Computed values

formula; space group; case; lab value; method; remark; result
CaZn2AlSi; Imm2; (100)-oriented surface, slab thickness = 12.0 Å; -; HSE06 hybrid DFT; -; work function φ 4.0 eV
Ni2InSn; Pmm2; neutral Sn vacancy (site 2 of 3), 24-atom cell, from the pure elements; -; MS1; doubtful: it includes the strain energy of another functional's geometry; E_f 2.8 eV
BaCuBi; P-6m2; Ag-on-Cu substitution, 1 out of 8; -; r2SCAN meta-GGA; -; "lattice parameter along the a axis 4.713 Å; lattice parameter c 4.884 Å; average of the 3 shortest interatomic distances from the doping site 2.827 Å; volume change per atom 1.249 %"
Fe2RhPd; P4/mmm; Li-on-Pd substitution, 1 out of 8; -; DFT (PBEsol); -; "lattice parameter along the a axis 2.685 Å; lattice parameter c 7.101 Å; average of the 12 shortest interatomic distances from the doping site 2.647 Å; volume change per atom -0.684 %"
TaRh4Al5; P4/mmm; Ge substituting for Al (site 1 of 3), 1 in 20; -; MS-B86bl; doubtful: it includes the strain energy of another functional's geometry; ΔE_sub 1.7 eV
KLiAgVO4; I-4; -; -; HSE06 hybrid DFT; -; electron band mass 1.03 m0
strontium zinc silicate (Sr2ZnSi2O7); P-42_1m; In-on-Zn substitution, 1 out of 4; -; r²SCAN+D3(BJ)-ATM; -; ΔE_sub 2.4 eV
delta′-niobium nitride; P6_3/mmc; -; -; rMGGAC; -; density of electronic states g(E) within roughly 0.4 eV on either side of the Fermi level 0.177 states/eV per atom
ordered NaIn0.5Ga0.5Se2; I-4; (100)-oriented surface, slab thickness = 10.1 Å; -; PET-OMat-S (machine-learned potential); -; E_surf 0.4 J m-2
Cs2MoOCl5; I4mm; (100)-oriented surface, slab thickness = 14.3 Å; -; HSE06 hybrid DFT; -; magnetic moment 0.1 μ_B/atom
SnGe2Se2Te; Cmc2_1; -; -; DFT-LDA; doubtful: it includes the strain energy of another functional's geometry; E_f -0.2 eV atom⁻¹
Nb2VSe4; C2/m; -; -; BEEF-vdW; not the ground state; "density of electronic states g(E) within roughly 0.2 eV on either side of the Fermi level 0.404 states/eV per atom; spin polarisation near the Fermi level 41.80 %; maximum local spin moment 2.058 μB"
TiSn3S5Se3; P1; neutral Sn vacancy (site 1 of 3), vs. pure elements, 24 atoms/cell; -; MACE-MPA-0 (machine-learned potential); doubtful: it includes the strain energy of another functional's geometry; E_f 2.8 eV
Mg2Sc2CoPd7Ga4; C2; middle pair; -; r2SCAN meta-GGA; -; minimum Co–Co separation 4.376 Å
Hf2GaN; P6_3/mmc; (10-10)-oriented surface, slab thickness = 11.0 Å; -; PET-MAD-S 1.6 (machine-learned potential); -; E_surf 2.6 J m-2
CrPO5; P4/n; sheet, 2 layers; -; optPBE-vdW; -; cleaving energy 0.4 J m-2
IrCuZnGa; I-4m2; (100) surface, 9.5 Å film; -; DFT (PBEsol); -; work function φ 4.6 eV
InSn2Sb; I-42d; -; -; SevenNet-l3i5 (machine-learned potential); -; mean atomic volume 38 Å^3/atom
PtCoGe; P3m1; -; -; DFT (PBEsol); without LO-TO splitting; maximum zone-center phonon frequency (no LO-TO splitting) 282 1/cm
MgRuAs; Pnma; neutral Ru vacancy, periodic cell with 24 atoms; -; r2SCAN meta-GGA; -; density of electronic states g(E) within roughly 0.4 eV on either side of the Fermi level 0.411 states/eV per atom
LaNiSb; P63/mmc; -; -; DFT (PBEsol); -; density of electronic states g(E) within roughly 0.2 eV on either side of the Fermi level 0.506 states/eV per atom
TaW2SnS8; Cm; sheet, 1 layer; -; r²SCAN+D3(BJ); -; work function φ 6.0 eV
Cs2ZnS2; Ibam; neutral Cs vacancy, 30-atom cell, from the pure elements; -; r2SCAN meta-GGA; -; E_f 3.2 eV
Fe4Pt3Pd2; C2/m; -; -; r2SCAN meta-GGA; -; minimum nearest-neighbour distance 2.589 Å
Ta3Ru; Pm-3n; neutral interstitial N atom, 32-atom host supercell, Ta-rich regime; -; PET-OMat-S (machine-learned potential); -; E_f 0.1 eV
Ca2AgGa6Sn; P-4m2; neutral Ca vacancy, periodic cell with 30 atoms; -; r2SCAN meta-GGA; -; "average nearest-neighbor outward relaxation at the defect site -0.020 Å; largest atomic shift in the host crystal 0.076 Å"
CrP; C2/c; -; CrP (Pnma): density 5.49 g/cm³ (X-ray); r2SCAN meta-GGA; -; "lattice parameter along the a axis 3.007 Å; b-axis length 7.953 Å; lattice parameter c 3.909 Å; crystal density 5.896 g/cm³; average nearest-neighbor distance 2.244 Å; P–neighbour distance averaged over the 9 closest atoms 2.403 Å"
wolframite-type magnesium molybdate; P2/c; Pb-on-Mo substitution, 1 out of 4; MgMoO4 (C2/m): optical gap 4.97 eV (the energy at which the edge's Urbach tails converge, from 100 to 500 K, by optical absorption, on a single crystal); PBEsol+SOC; -; "computed maximum bandgap in the neighbourhood of the Fermi energy 2.100 eV; computed E_gap (HOMO-LUMO) 0.066 eV"
Sc2Rh5GaB2; P4/mbm; -; -; HSE06 hybrid DFT; -; density of electronic states g(E) within roughly 0.4 eV on either side of the Fermi level 0.213 states/eV per atom
Sc2IrAg; Fm-3m; (110) surface, 4.6 Å film; -; HSE06 hybrid DFT; -; work function φ 3.4 eV
YSc2Pd3; P4/mmm; (110)-oriented surface, slab thickness = 9.4 Å; -; DFT (PBEsol); -; E_surf 1.2 J m-2
ordered Mg0.5Cd0.5S0.75Se0.25; R3m; neutral Mg vacancy (next to 3 S and 1 Se), periodic cell with 32 atoms; -; DD-RSH-CAM; doubtful: the k-mesh, or the interpolation on it, may be too coarse; "computed maximum bandgap in the neighbourhood of the Fermi energy 2.013 eV; computed E_gap (HOMO-LUMO) 0.407 eV; M_tot per cell 2 μB"